Computed values

[DFT (LDA)] Se [Pm-3m]: DOS within ~0.2 eV of E_F = 0.466 states/eV per atom, average Fermi velocity = 16.66 10⁵ m/s
[PET-OMat-S (machine-learned potential)] WN (tungsten mononitride) [P63mc]: elastic modulus C44 = 64.59 GPa, ν_VRH = 0.361, longitudinal acoustic velocity (polycrystalline average) = 5.546 km s⁻¹, transverse elastic wave velocity in the polycrystal = 2.586 km s⁻¹, elastic Debye temperature θ_D = 379.2 K
[revPBE] CoAl [P-6m2]: volume per atom = 12.6 Å3/atom
[DFT (LDA)] ordered Si0.5Ge2.5N4 [Pm], +2.4% biaxial strain in the (001) plane: conduction-band effective mass = 0.28 m_0
[MACE-MPA-0 (machine-learned potential)] SrInGa [Pnma]: bulk elastic modulus = 35 GPa
[DFT-r2SCAN] InAlPSb [Pmm2], -1.5% biaxial strain in the (010) plane: a-axis lattice constant = 4.149 Å, cell length b = 4.329 Å, unit cell dimension c = 5.949 Å, D_calc = 4.577 g/cm3, mean nearest-neighbour (NN) spacing = 2.512 Å, shortest In nearest-neighbour distance = 2.585 Å
[DFT-PBEsol] MnHgSSe [P3m1], at 0.5 GPa: volume per atom = 24.7 Å3/atom
[DFT-PBE] wurtzite indium phosphide [P63mc]: computed lowest direct bandgap = 0.732 eV; vs measured: InP (P63mc): band gap 1.42 eV (nanostructure, 300 K, photoluminescence)
[GFN1-xTB (tight binding)] Ga3AlO6 [Cm], -1.5% biaxial strain in the (001) plane: volume per atom = 10.8 Å3/atom
[DFT-PBE] ordered Cd0.25Zn0.75Te [P3m1], +1.5% uniaxial strain along [0001]: mean lateral strain ε_lat = -0.344 %
[rigid-ion Morse (force field)] SnGeSi2O8 [Cmm2], -1.6% biaxial strain in the (100) plane: energy relative to the unstrained structure = 8.773 meV/atom, mean in-plane stress σ_∥ (positive = tensile) = -9.452 GPa
[DFT-r2SCAN] AlCu [P4/mmm], +1% biaxial strain in the (110) plane: lowest q = 0 optical phonon frequency ν_opt (minus sign if imaginary) = 231.0 cm^-1